DFT results

When Mo3SSe4Te (Cm) (-2.4% biaxial strain in the (100) plane) is calculated with rVV10, the volume is 21 Å³/atom. When H₄ZnO₂Br₂ (C2/m, monoclinic) is calculated with HSE06 hybrid DFT, the volume is 16 Å³/atom. Measurements on H4ZnO2Br2 (Immm) find a volume of 15.95 Å³/atom (diffraction). We ran r2SCAN meta-GGA on Sr₂CuZn (R3m, rhombohedral) and found that its volume is 33 Å³/atom. We ran PET-MAD-S 1.6 (machine-learned potential) on ordered RbNa₀.₅Li₀.₅Se (P-4m2, tetragonal) and found that its volume is 29 Å³/atom.